Calculated properties

formula; space group; system; observed; functional; result
FeNi; Cccm, no. 66; -; FeNi (alloy, Fm-3m): saturation moment per atom 1.64 μB (magnetic induction); RPBE; net spin moment 1.66 μB/atom
gallium arsenide; -; -; longitudinal speed of sound 5.24 km/s, transverse speed of sound 3.35 km/s (300 K), Debye temperature 344 K (zincblende, 300 K); PET-OMAD-S (machine-learned potential); "polycrystalline longitudinal sound velocity 4.634 km/s; polycrystalline shear wave velocity 2.663 km/s; Debye temperature from elastic constants 311.0 K"
dhcp cobalt; P6₃/mmc, no. 194; (0001) surface, thickness t = 4.0 Å; -; DFT (r2SCAN); "electronic DOS in a window of about ±0.2 eV centered on the Fermi energy 0.602 states/eV per atom; DOS spin polarization near E_F -60.30 %; largest on-site spin moment 1.838 μB"
Pd₂GeSi; P4/mmm, no. 123; (110) surface, thickness t = 6.5 Å; -; DFT-PBE; electron work function 4.62 eV
TiWTaC3; Imm2; neutral C vacancy (site 3 of 3), 30-atom cell; -; DFT-PBEsol; electronic DOS in a window of about ±0.4 eV centered on the Fermi energy 0.362 states/eV per atom
layered alpha-lithium aluminate; -; neutral Al monovacancy (VAl), supercell size: 28 atoms, reference: pure elements; -; DFT-PBEsol; E_f 11.81 eV
silica; I4₁/amd, no. 141; (100) surface, thickness t = 5.3 Å; SiO2 (amorphous): electron affinity 0.9 eV (300 K, approximate); PBE0@PBE; conduction band minimum below the vacuum level 2.09 eV
Mg₂H₂O₃; P-3m1, no. 164; nanosheet, 1 layer thick; -; HSE06@PBE; ionization potential 5.11 eV